## AgNbO₃ (silver niobate) [Cmcm], uniaxial strain ∥ [001]: +1%, transverse dimensions constant
PBEsol results
mean nearest-neighbor separation: 2.083 Å
d_min(Ag–first shell): 2.365 Å
distance from Ag to its farthest first-shell neighbor: 2.897 Å

## CoFe₂O₄ (cobalt ferrite) [Fd3̄m], under biaxial strain of -1% in the (001) plane
PBEsol results
density of states within about 0.4 eV of the Fermi energy: 0.803 states/eV per atom
spin polarisation in the vicinity of the Fermi level: -92.01 %
largest atomic spin magnetic moment: 2.139 μB
elastic strain energy: 1.402 meV atom⁻¹
average of the two in-plane principal stresses (tension taken as positive): -2.172 GPa

## FeTaTe4 [P2/m]
LDA results
remark: doubtful: it includes the strain energy of another functional's geometry
ΔH_f: -0.07 eV atom⁻¹

## geikielite (magnesium titanate)
PET-OMat-S (machine-learned potential) results
C44: 73.78 GPa
ν (Hill average): 0.277
longitudinal sound velocity v_l (polycrystalline): 8.452 km s⁻¹
polycrystalline transverse sound velocity: 4.692 km s⁻¹
Θ_D (elastic): 709.5 K
experiment: longitudinal speed of sound 8.38 km/s (ilmenite structure, polycrystal), transverse speed of sound 4.49 km/s (ilmenite structure, polycrystal), Debye temperature 687 K (from elastic constants, from the density and sound velocities measured by Liebermann)

## Zr₄AlN₃ [P6₃/mmc]
SevenNet-l3i5 (machine-learned potential) results
ΔH_f: -1.42 eV atom⁻¹

## LuRu₃C [Pm3̄m], under biaxial strain of +1.2% in the (110) plane
r2SCAN results
density of states within about 0.2 eV of the Fermi energy: 0.579 states/eV per atom
elastic strain energy: 5.774 meV atom⁻¹
average of the two in-plane principal stresses (tension taken as positive): 5.405 GPa

## KHfAsCl₂ [P6̄m2]
r2SCAN results
computed bandgap energy: 0.83 eV

## ordered MnS₀.₅Se₀.₅ [P6̄m2], uniaxial strain ∥ [11̄00]: +2%
LDA results
largest atomic spin magnetic moment: 3.419 μB

## ordered BaZr₀.₅Ti₀.₅O₃ [P4/mmm], under biaxial strain of +2% in the (110) plane
PET-OMat-S+D3(BJ) (machine-learned potential) results
elastic strain energy: 10.93 meV atom⁻¹
average of the two in-plane principal stresses (tension taken as positive): 6.064 GPa

## NiSi (nickel monosilicide) [P6₃/mmc]
r2SCAN results
remark: doubtful: it includes the strain energy of another functional's geometry
ΔE relative to Pnma: 98.11 meV atom⁻¹

## Ba₃SeTe₂ [P3m1], P3m1 ordering, 31% unlike pairs
PBEsol results
ΔH_f: -1.81 eV atom⁻¹

## DyNiSn₄ [Cmmm]
PBE results
ΔH_f: -0.35 eV atom⁻¹

## SnSc₂Te₄ [R3̄m]
LDA results
arithmetic mean of the Voigt and Reuss shear moduli: 20.06 GPa
Hill-averaged Young's modulus: 50.74 GPa
C11: 74.83 GPa
C12: 22.20 GPa
C13: 19.94 GPa
C33: 53.73 GPa

## MgZnCl4 [Cmmm]
PBE results
computed bandgap energy: 3.30 eV

## SbTaO₄ [I4̄m2]
r2SCAN results
remark: doubtful
CBM effective mass: 0.56 m_0

## TiWO₅ [I4mm]
HSE06 results
computed bandgap energy: 1.99 eV

## CdZn₂Se₃ [P3m1]
PET-OMAD-S (machine-learned potential) results
C44: 19.43 GPa
ν (Hill average): 0.326
longitudinal sound velocity v_l (polycrystalline): 3.975 km s⁻¹
polycrystalline transverse sound velocity: 2.019 km s⁻¹
Θ_D (elastic): 232.8 K

## HfRe2 [P63/mmc]
WC results
volume: 17.0 Å^3/atom

## cubic SrTiO3 [Pm-3m], +2% uniaxial strain along [110], other dimensions held
rSCAN results
computed bandgap energy: 2.12 eV
experiment: unstrained SrTiO3 (cubic perovskite, Pm-3m): band gap 3.25 eV

## Al₆PAs₂Sb₃ [P3m1], under biaxial strain of +0.75% in the (0001) plane
PBEsol results
volume: 25.9 Å^3/atom

## CoPt [Pm3̄m]
PBEsol results
volume: 13.1 Å^3/atom
experiment: CoPt (P4/mmm): volume 13.34 Å³/atom (diffraction)

## B1 lead selenide, under biaxial strain of +1% in the (111) plane
PBEsol results
elastic strain energy: 1.231 meV atom⁻¹
average of the two in-plane principal stresses (tension taken as positive): 0.716 GPa

## ordered Si₀.₅Ge₀.₅ [Cm], under biaxial strain of -3% in the (010) plane
PBEsol results
distance from Si to its farthest first-shell neighbor: 2.394 Å
out-of-plane strain ε_⊥ for the (010) orientation: 1.844 %

## wurtzite GaAs [P63mc]
PBEsol+D3(BJ) results
energy relative to the NiAs-type phase: -225.9 meV atom⁻¹